Calculated properties

When Al2SiS (I-42d, no. 122) is calculated with MACE-MPA-0 (machine-learned potential), the volume per atom is 21.7 Å3/atom.
We ran DFT (r2SCAN) on V5Sn (Cmmm, no. 65) and found that its volume per atom is 14.5 Å3/atom.
We ran HSE06+D3 on CaMgP2TeSe5 (P1) and found that its volume per atom is 27.2 Å3/atom.
When Ca2CdSi (Fm-3m, no. 225) is calculated with DFT (PBEsol), the volume per atom is 24.1 Å3/atom.
When Nb2Pd (Fmmm, no. 69) is calculated with MACE-MPA-0 (machine-learned potential), the volume per atom is 17.0 Å3/atom.
When RbBS2 (R-3c, no. 167) is calculated with DFT (PBEsol), the volume per atom is 26.8 Å3/atom. Experiment gives it a volume of 26.48 Å³/atom (diffraction).
We ran rVV10 on Bi2I5Br (P1, no. 1) and found that its volume per atom is 41.8 Å3/atom.
We ran vdW-DF-C09 on SiBiTe3 (P-31m, no. 162) and found that its volume per atom is 32.8 Å3/atom.
We ran DFT (PBEsol) on SrIrZn2 (P6_3/mmc, no. 194) and found that its volume per atom is 21.0 Å3/atom.
When Ti3VAl2N2 (P3m1, no. 156) is calculated with PET-MAD-S 1.6 (machine-learned potential), the volume per atom is 12.7 Å3/atom.
We ran DFT (PBEsol) on Y2IrSi2 (C2/m) and found that its volume per atom is 19.1 Å3/atom.
When Co5Si3 (Cmmm, no. 65) is calculated with DFT (r2SCAN) (remark: doubtful), the volume per atom is 10.3 Å3/atom.
We ran DFT (PBEsol) on YTi2Ni9 (R-3m) and found that its volume per atom is 12.5 Å3/atom.
When SrMgSi4 (P6/mmm) is calculated with vdW-DF2, the volume per atom is 21.4 Å3/atom.
When CsAgO (I4/mmm, no. 139) is calculated with vdW-DF3-opt1, the volume per atom is 26.0 Å3/atom. When it is measured, the volume is 26.96 Å³/atom (diffraction).
When Ge2SeTe (R3m, no. 160) is calculated with DFT (r2SCAN), the volume per atom is 25.7 Å3/atom.